Simulation summary

| crystal | symmetry | system | theory | remark | result | experiment |
|---|---|---|---|---|---|---|
| Fe7Co5Ni2 | P4/mmm | - | GGA-PBEsol | - | bulk modulus K 214 GPa | - |
| SrPtZn | P4/nmm | (100) surface, 10.8 Å film | rev-vdW-DF2 | - | electron work function 3.25 eV | - |
| monoclinic ZrKSe₂F | P2₁/m | - | r²SCAN | doubtful | mh* (harmonic average over directions) 0.436 mₑ | - |
| monoclinic NbTaLa₂O₈ | P2 | P-on-O substitution (site 1 of 4), with 6.25% phosphorus | HSE | - | computed HOMO-LUMO gap 1.248 eV; net spin magnetic moment per cell 1 μB; largest on-site spin moment 0.399 μB | - |
| monoclinic Mo₃W₂Nb₂ | C2/m | - | HSE | - | N(E) within ~0.2 eV of EF 0.398 states/eV per atom | - |
| monoclinic HgCd₅Te₆(1 0 0) surface | C2 | d_slab = 20.7 Å | GGA-PBEsol | - | VBM depth below vacuum 5.10 eV | - |
| NaCl-type InAs | - | - | GGA-PBEsol | - | average volume per atom 22.6 Å^3/atom | InAs (F-43m): volume = 27.79 Å³/atom (diffraction) |
| C11b PdTi₂(1 0 1) surface | - | d_slab = 8.8 Å | MACE-MPA-0 (machine-learned potential) | - | surface formation energy 1.98 J/m^2 | - |
| triclinic BiSrAsO₅ | P1̄ | neutral missing As atom, 32-atom supercell, referenced to the pure elements | r2SCAN+D3(BJ) | doubtful: it includes the strain energy of another functional's geometry | formation enthalpy 8.38 eV | - |
| tetragonal Sc₂YN₃ | P4/nmm | - | GGA-PBEsol | - | lowest zone-centre optic mode frequency (negative when imaginary) 115.2 cm^-1 | - |
| rhombohedral IrSr₂Ba₂S₆ | R32 | - | LAK | - | R(589 nm) 18.48 %; RI at 589 nm 2.507; 589 nm extinction coefficient 0.057; RI at 193 nm 2.133; 193 nm extinction coefficient 1.315 | - |
| Ni6SbTe2 | I4mm | Br substituting for Te (8-fold site), 1 in 8 | r²SCAN | - | N(E) within ~0.4 eV of EF 0.725 states/eV per atom | - |
| hexagonal Pd₆ZrSi₄ | P6̄m2 | - | r²SCAN | - | unit-cell edge length a 7.122 angstrom; c lattice constant 3.736 angstrom | - |
| auricupride (Cu₃Au) | - | Pt-on-Cu substitution, 1/24 substitution | r2SCAN+SOC | - | N(E) within ~0.4 eV of EF 0.286 states/eV per atom | - |
| paramelaconite (Cu₄O₃) | - | Mo-on-Cu substitution (2-fold site), 1/16 substitution | r²SCAN | - | N(E) within ~0.4 eV of EF 0.258 states/eV per atom | - |
| Ta3WS6Te2 | P1 | P substituting for S (next to 2 Ta and 1 W), 1 in 24 | HSE06+D3(BJ) | doubtful: the cells may differ in a second way, such as a distortion that only some of them made, so their differences needn't come from the stated change | N(E) within ~0.4 eV of EF 0.325 states/eV per atom | - |